With PBEsol, we obtain for the Hg_Ga defect (site 1 of 4) in InGa2AlAs4 (space group R3m) (1/12 substitution) (remark: doubtful: it relaxed to a cell whose proportions differ from the given one's by over 8%) a substitution energy of 1.30 eV.

With PBE, we obtain for a (110)-oriented surface of NiCoAl (space group F-43m) (slab thickness = 5.8 Å) a surface energy of 1.42 J/m².

Calculations on the (010) surface of TiVO4 (space group Cmmm) (6.6 Å film) with PBE yield a surface energy of 0.16 J/m².

Calculations on hexagonal ZnTiO3 with r2SCAN yield a lattice constant a of 5.082 Å, a lattice constant c of 13.89 Å, a density of 5.172 g/cm³, a mean distance to the nearest neighbour of 1.908 Å and a mean distance from Zn to its 6 nearest neighbours of 2.128 Å. As measured, ZnTiO3 (R-3) has a = 5.077, c = 13.92 Å (ecandrewsite (ilmenite type), powder) and a density of 5.16 g/cm³.

With PET-OMat-S (machine-learned potential), we obtain for a (001)-oriented surface of orthorhombic Co2P (slab thickness = 13.1 Å) a surface energy of 1.82 J/m².

Calculations on the neutral V_N defect in GaAlNAs (space group P3m1) (36-atom cell, chemical potentials of the pure elements) with r2SCAN+D3(BJ) (remark: doubtful: it includes the strain energy of another functional's geometry) yield a formation energy of 2.03 eV.

Calculations on α-cristobalite GeO2 with PBEsol yield a highest zone-centre vibration of the computed cell of 907.8 cm⁻¹.

With PBEsol, we obtain for a (001) thin film of Si2C3 (~8 Å thick, outermost Si replaced by Ge) a density of states within about 0.2 eV of the Fermi level of 0.342 states/eV per atom.

With PBEsol, we obtain for Cu substituting for Pd in PdSe2 (space group Pa-3) (1 in 8) a lattice constant a of 6.140 Å, a mean distance from the doped site to its 6 nearest neighbours of 2.549 Å and a change in volume per atom of -0.627 %.

With PBE, we obtain for the (100) surface of θ-Al2O3 (space group C2/m) (5.8 Å film) an electron affinity of 2.84 eV. Experiment gives Al2O3 (amorphous) an electron affinity of 3 eV.

Calculations on L10 NiFe (space group P4/mmm) with CHGNet 0.3.0 (machine-learned potential) yield a volume of 11.2 Å³ per atom. In the lab, it shows a volume of 11.49 Å³/atom (diffraction).

With PBE0+D3(BJ)-ATM, we obtain for a (110) thin film of CsCl (~14 Å thick, outermost Cl replaced by Br) a calculated band gap of 5.80 eV.

Calculations on a (11-20)-oriented surface of Al2CS (space group R3m) (slab thickness = 13.8 Å) with PBE yield a mean distance to the nearest neighbour of 2.022 Å, a distance between the film's outermost nuclei of 12.64 Å and a shortest distance between two atoms of 1.843 Å.

Calculations on the neutral Cu_Cr defect in CuCr2S4 (space group I41/amd) (28-atom cell, chemical potentials of the pure elements) with vdW-DF-C09 (remark: doubtful: it includes the strain energy of another functional's geometry) yield a formation energy of 2.18 eV.

With PBEsol, we obtain for a two-dimensional structure of α-GeSe (space group Pnma) (1 layer thick) an electron affinity of 3.53 eV. Experiment gives GeSe (Pnma) an electron affinity of 4.27 eV (ionisation energy less the band gap).

With PBE0@PBE, we obtain for HfO2 (space group Pca21) a calculated widest gap near the Fermi level of 6.985 eV and a calculated gap between filled and empty levels of 6.985 eV. Experimentally, HfO2 (phase not stated) has a band gap of 5.65 eV (indirect).